When As_{i}× in ordered In0.5Ga0.5As (P-4m2, tetragonal) (relative to the pure elements, supercell of 24 atoms) is calculated with MACE-MPA-0+D3(BJ) (machine-learned potential), the defect formation energy is 2.21 eV. When CGeSi2 (11-20) (P3m1, trigonal) (3.5 Å slab) is calculated with PET-OMat-S (machine-learned potential), the surface energy γ is 0.64 J/m2. We ran DFT-PBEsol on ordered Hf0.5Ti0.5O2 (100) (Pmn2_1, orthorhombic) (3.9 Å slab) and found that its CBM depth below vacuum is 3.26 eV. Measurements on CSi (P63mc) find a band gap of 3.3 eV (4H, approximate). We ran PBEsol+D3(BJ) on 4H-CSi and found that its theoretical VBM–CBM gap is 2.18 eV. We ran DFT-PBEsol on Se_{i}× in SSeSn (I4_1md, tetragonal) (periodic cell with 24 atoms) and found that its maximum host-atom displacement is 0.980 angstrom. When Cu3Pt (Pmmm, orthorhombic) is calculated with DFT-PBE, the average DOS within approximately ±0.2 eV of the Fermi level is 0.364 states/eV per atom and the avg. Fermi velocity vF is 6.835 10⁵ m/s. When NiW (110) (P4/mmm, tetragonal) (5.6 Å slab) is calculated with SevenNet-0 (machine-learned potential), the surface energy γ is 3.34 J/m2. When GeIn2Te4 (R3m) is calculated with rev-vdW-DF2, the average volume per atom is 30.0 Å³/atom. Experiment gives HfO2 (P21/c) a volume of 11.53 Å³/atom (diffraction). When anatase HfO2 (I4_1/amd, tetragonal) is calculated with MACE-MPA-0 (machine-learned potential), the average volume per atom is 14.2 Å³/atom. When In_{Sn} (next to 1 S and 5 Se) in a sheet of PtSSe5Sn2 (dopant: In, 16.7%) is calculated with DFT-PBEsol, the theoretical largest Eg near the Fermi energy is 0.868 eV and the theoretical E_LUMO − E_HOMO is 0.000 eV. We ran PET-MAD-S 1.6 (machine-learned potential) on ordered Cd0.25Hg0.75Se0.125S0.125Te0.75 (R3m, rhombohedral) and found that its formation enthalpy is -0.31 eV atom⁻¹. We ran PBE+D3(BJ) on SeTeW (R3m, rhombohedral) and found that its average volume per atom is 22.0 Å³/atom. We ran DFT-PBEsol on ordered In0.5Ga0.5P0.5Sb0.5 (Pmm2, orthorhombic) and found that its average volume per atom is 26.8 Å³/atom. When ordered Na0.5K0.5Cl (R-3m, rhombohedral) is calculated with DFT-r2SCAN (remark: doubtful: it includes the strain energy of another functional's geometry), the formation enthalpy is -2.13 eV atom⁻¹. We ran optB88-vdW on Ga substituting for Al (site 1 of 4) in Ti2NbAl9 (C2/m) (1 in 18) (remark: doubtful: it includes the strain energy of another functional's geometry) and found that its substitution energy is 0.09 eV. We ran rev-vdW-DF2 on Li_{i}× in S2Se2TaW (P-6m2, hexagonal) (periodic cell with 24 atoms) and found that its average DOS within approximately ±0.4 eV of the Fermi level is 0.338 states/eV per atom. When Si2GeO6 (C222) is calculated with DFT (LDA), the CBM effective mass is 0.54 m₀. We ran DFT-PBE on CdS3Zn2 (100) (I-4m2, tetragonal) (7.9 Å slab) and found that its mean nearest-neighbour distance is 2.347 angstrom, its film thickness measured between the outermost atomic centers is 6.360 angstrom and its separation of the closest pair of atoms is 2.299 angstrom. We ran HSE06@PBE on the (11-20) surface of AlB2P2Sb (P3m1) (7.2 Å film) and found that its IP is 5.20 eV. We ran SCAN on ordered AlAs0.25Sb0.75 (R3m, rhombohedral) and found that its CBM effective mass is 0.13 m₀. We ran DFT (LDA) on NiPdSi2 (110) (Pmm2, orthorhombic) (4.6 Å slab) and found that its average DOS within approximately ±0.2 eV of the Fermi level is 0.280 states/eV per atom. When cuprite Cu2O (111) (12.4 Å slab) is calculated with DFT-PBE, the surface energy γ is 0.75 J/m2. We ran HSE06@PBE on Va_{La}× (site 2 of 2) in ordered LaTa0.5Nb0.5O4 (P2, monoclinic) (periodic cell with 24 atoms) and found that its theoretical largest Eg near the Fermi energy is 2.754 eV, its theoretical E_LUMO − E_HOMO is 2.130 eV, its cell spin magnetic moment is 3 Bohr magnetons and its maximum spin magnetic moment on a single atom is 0.342 Bohr magnetons. When Cl4I2Li3Na3 (110) (P2/m, monoclinic) (10.4 Å slab) is calculated with DFT-PBEsol, the CBM depth below vacuum is 2.53 eV.